According to r2SCAN+rVV10, CsRbZn2As2 (space group P-3m1) has a mean atomic volume of 28.9 Å³ per atom.
According to r2SCAN+rVV10, monoclinic RbSmGeS4 (space group P2_1/m) has a mean atomic volume of 26.2 Å³ per atom.
At the r2SCAN+rVV10 level, orthorhombic AuSn2Bi (space group Cmcm) shows a mean atomic volume of 27.5 Å³ per atom.
In the lab, Rb2ZnO2 (P21/c) shows a volume of 21.15 Å³/atom (diffraction). At the r2SCAN meta-GGA level, monoclinic Rb2ZnO2 (space group P2_1/c) shows a mean atomic volume of 21.0 Å³ per atom.
According to r2SCAN meta-GGA, Ba2EuCu3O7 (space group Pmmm) has a mean atomic volume of 13.4 Å³ per atom.
According to r2SCAN meta-GGA, monoclinic NaLiPuO3 (space group P2_1/m) has a mean atomic volume of 13.2 Å³ per atom.
At the r2SCAN meta-GGA level, tetragonal Hf4NiPd (space group P4/mcc) shows a mean atomic volume of 18.6 Å³ per atom.
According to r2SCAN meta-GGA, Sc2Ni4GaGe3 (space group P-4m2) has a mean atomic volume of 14.7 Å³ per atom.
According to r2SCAN meta-GGA, tetragonal La5Ir2AuIn2 (space group P4/mbm) has a mean atomic volume of 28.4 Å³ per atom.
According to r2SCAN meta-GGA, orthorhombic IrGe2 (space group Cmce) has a mean atomic volume of 16.4 Å³ per atom.
At the r2SCAN meta-GGA level, tetragonal ScCo2Zn4 (space group I4/mmm) shows a mean atomic volume of 13.8 Å³ per atom.
According to r2SCAN meta-GGA, monoclinic PdP4 (space group P2_1/c) has a mean atomic volume of 17.0 Å³ per atom.
At the r2SCAN+rVV10 level, tetragonal Sr8PdBi5 (space group I-4) shows a mean atomic volume of 35.8 Å³ per atom.
At the r2SCAN meta-GGA level, Nb14MoPd (space group P4/mmm) shows a mean atomic volume of 17.6 Å³ per atom.
At the r2SCAN meta-GGA level, triclinic Sr6Ca2La (space group P-1) shows a mean atomic volume of 50.9 Å³ per atom.
According to r2SCAN meta-GGA, trigonal InGaF6 (space group P-31c) has a mean atomic volume of 12.6 Å³ per atom.
According to r2SCAN meta-GGA, BaCu2Sn2 (space group C2/m) has a mean atomic volume of 24.5 Å³ per atom.
According to r2SCAN+rVV10, tetragonal Tl2AgCuCl6 (space group I4/mmm) has a mean atomic volume of 23.6 Å³ per atom.
According to r2SCAN+U, rhombohedral Na3Fe(SO4)3 (space group R-3) has a mean atomic volume of 12.4 Å³ per atom.
At the r2SCAN meta-GGA level, Sc3GaCN (space group P-3m1) shows a mean atomic volume of 15.1 Å³ per atom.
At the r2SCAN+rVV10 level, triclinic C14H9IN4O2 (space group P-1) shows a mean atomic volume of 10.6 Å³ per atom.
According to r2SCAN meta-GGA, tetragonal YNi2GaSi (space group P4/nmm) has a mean atomic volume of 15.3 Å³ per atom.
According to r2SCAN+rVV10, triclinic C20H26N4O6 (space group P-1) has a mean atomic volume of 8.5 Å³ per atom.
At the r2SCAN+rVV10 level, monoclinic DyI3 (space group C2/m) shows a mean atomic volume of 42.3 Å³ per atom.
According to r2SCAN meta-GGA, monoclinic AgGa3Al2 (space group C2/m) has a mean atomic volume of 17.4 Å³ per atom.
According to r2SCAN meta-GGA, Li3NpTi2Se6 (space group C2/m) has a mean atomic volume of 21.0 Å³ per atom.
At the r2SCAN meta-GGA level, orthorhombic Hf2Sn (space group Cmmm) shows a mean atomic volume of 21.5 Å³ per atom.
At the r2SCAN meta-GGA level, monoclinic Sr3Mg2Pd4 (space group C2/m) shows a mean atomic volume of 24.6 Å³ per atom.
At the r2SCAN+rVV10 level, trigonal La6MgGe2Se14 (space group P3) shows a mean atomic volume of 26.5 Å³ per atom.
At the r2SCAN+U level, NiMnV2O7 (space group C2) shows a mean atomic volume of 12.2 Å³ per atom.
At the r2SCAN meta-GGA level, orthorhombic Y3MgAgAu2Ga2 (space group Amm2) shows a mean atomic volume of 21.4 Å³ per atom.
At the r2SCAN+rVV10 level, monoclinic RbLaSnSe3 (space group P2_1/m) shows a mean atomic volume of 35.0 Å³ per atom.